With HSE06@PBE, we obtain for the monoclinic ZrO2 (010) surface (film thickness 5.2 Å) a calculated band gap of 3.69 eV. Experimentally, bulk ZrO2 (P21/c) has a band gap of 5.5 eV. Calculations on the Ge2BiSbTe5 (010) surface (space group #8) (film thickness 12.3 Å) with PBEsol yield a calculated band gap of 0.67 eV. With HSE06@PBE, we obtain for ordered PbS0.5Se0.5 (space group #166) a calculated band gap of 0.79 eV. In experiments on PbS0.5Se0.5 (alloy, Fm-3m), the band gap is 0.33 eV (300 K). With PBE+D3, we obtain for a substitutional gold impurity at the silver site (Au_Ag) (site 3 of 3) in Ag3Cu3Sn2 (space group #6) (1/12 substitution) a N(E) within ~0.4 eV of EF of 0.242 states/eV per atom. Calculations on a neutral C vacancy (next to 2 Ge and 1 Sn) in a sheet of SnGeC2 (32-atom cell, from the pure elements) with PBE (remark: doubtful: it includes the strain energy of another functional's geometry) yield an E_f of 0.16 eV. With PBE+D3(BJ), we obtain for the ordered HgSe0.5Te0.5 (110) surface (space group #26) (film thickness 7.8 Å) an E_vac − E_CBM of 4.43 eV. With PBEsol, we obtain for the ordered Rb0.4K0.6Cl (010) surface (space group #12) (film thickness 5.3 Å) an average nearest-neighbor distance ⟨dNN⟩ of 3.155 Å, a separation of the film's two opposite outermost atomic planes of 2.900 Å and a smallest interatomic separation of 3.121 Å. With PBE+D3, we obtain for an ultrathin sheet of alpha-MgCl2 (1L nanosheet) an enthalpy of formation of -1.94 eV atom⁻¹. With PBEsol, we obtain for La3YO6 (space group #156) a calculated minimum direct band gap of 3.881 eV. Calculations on the (010) surface of marcasite FeTe2 (space group Pnnm) (9.4 Å film) with r2SCAN (remark: doubtful) yield a N(E) within ~0.2 eV of EF of 0.524 states/eV per atom. With HSE06, we obtain for a substitutional germanium impurity at the phosphorus site (Ge_P) (site 2 of 4) in B2Al3P4As (space group #160) (1/16 substitution) a calculated widest band gap in the vicinity of the Fermi level of 0.837 eV and a calculated E_LUMO − E_HOMO of 0.000 eV. With PBEsol, we obtain for the gamma-Y2Si2O7 (010) surface (film thickness 5.4 Å) an average nearest-neighbor distance ⟨dNN⟩ of 1.738 Å, a separation of the film's two opposite outermost atomic planes of 4.204 Å and a smallest interatomic separation of 1.629 Å. With PBEsol, we obtain for ordered InAlSe2.5S0.5 (space group #5) a ΔH_mix relative to InAlS3 (R32) and InAlSe3 (R32) of 2.029 meV atom⁻¹. With r2SCAN, we obtain for the YSc3InN5 (110) surface (space group #107) (film thickness 9.2 Å) an E_vac − E_VBM of 3.59 eV. Calculations on the ScPdZnAl (110) surface (space group #216) (film thickness 6.8 Å) with PBE yield a surface energy σ of 1.18 J/m². Calculations on a substitutional tin impurity at the bismuth site (Sn_Bi) (site 1 of 2) in GeBi2Sb2Se7 (space group #156) (1/6 substitution) with rVV10 yield a lattice parameter a of 4.150 Å, a c of 22.42 Å, an average nearest-neighbor distance at the 6-coordinate dopant site of 2.977 Å and a ΔV/V (per-atom volumes) of -0.720 %.